{"formula": "rhodochrosite (MnCO3)", "sg": "R-3c", "case": "spins alternating (10-10) planes", "xc": "DFT (PBE)", "net magnetic moment μ [μB per atom]": 0.00}
{"formula": "hexagonal LaOs3Pb2", "sg": "P6/mmm", "xc": "DFT (r2SCAN)", "remark": "doubtful", "net magnetic moment μ [μB per atom]": 0.35}
{"formula": "CoPd", "sg": "R-3m", "case": "+2% uniaxial strain along [0001]", "xc": "DFT (PBEsol)", "net magnetic moment μ [μB per atom]": 1.08, "experiment": "unstrained CoPd (alloy, Fm-3m): saturation moment per atom 1.165 μB (magnetic induction)"}
{"formula": "NiCl2 (nickelous chloride)", "case": "atomically thin sheet", "xc": "r2SCAN+rVV10", "net magnetic moment μ [μB per atom]": 0.67}
{"formula": "hexagonal MoVTe4", "sg": "P-6m2", "xc": "DFT (PBE)", "net magnetic moment μ [μB per atom]": 0.14}
{"formula": "orthorhombic FeCoPtNi", "sg": "Pmmm", "case": "-0.8% biaxial strain in the (010) plane", "xc": "optB88-vdW", "net magnetic moment μ [μB per atom]": 1.40, "experiment": "unstrained Fe0.25Co0.25Ni0.25Pt0.25 (alloy, Fm-3m): saturation moment per atom 1.456 μB (50 K, isothermal magnetization curve)"}
{"formula": "tetragonal MnZnCr4O8", "sg": "I-4m2", "xc": "DFT (r2SCAN)", "net magnetic moment μ [μB per atom]": 0.00}
{"formula": "Cr3FeSi4", "sg": "R3", "case": "+3.6% biaxial strain in the (0001) plane, other dimensions held", "xc": "DFT (LDA)", "net magnetic moment μ [μB per atom]": 0.00}
{"formula": "orthorhombic NbVO4", "sg": "Cmmm", "case": "+2.25% uniaxial strain along [001], other dimensions held", "xc": "DFT (r2SCAN)", "net magnetic moment μ [μB per atom]": 0.33}
{"formula": "GdYSi4", "sg": "I-4m2", "xc": "DFT (r2SCAN)", "net magnetic moment μ [μB per atom]": 1.16}
{"formula": "Mn2CoCuSb2", "sg": "P-4m2", "case": "-1.5% biaxial strain in the (100) plane", "xc": "revPBE", "net magnetic moment μ [μB per atom]": 1.33}
{"formula": "spinel ferrous chromite", "case": "-1% uniaxial strain along [110]", "xc": "DFT (PBEsol)", "net magnetic moment μ [μB per atom]": 0.28, "experiment": "unstrained FeCr2O4 (spinel, Fd-3m): saturation moment per atom 0.12 μB (4 K)"}
{"formula": "tetragonal EuIn2Si2", "sg": "P4mm", "case": "+2.4% uniaxial strain along [001]", "xc": "DFT (r2SCAN)", "net magnetic moment μ [μB per atom]": 1.39}
{"formula": "rhombohedral CrTiCN", "sg": "R3m", "xc": "DFT (LDA)", "net magnetic moment μ [μB per atom]": 0.19}
{"formula": "CrNbS4", "case": "atomically thin sheet", "xc": "HSEsol", "net magnetic moment μ [μB per atom]": 0.02}
{"formula": "tetragonal Ca3IrNiO7", "sg": "I4mm", "xc": "PBE+U", "net magnetic moment μ [μB per atom]": 0.15}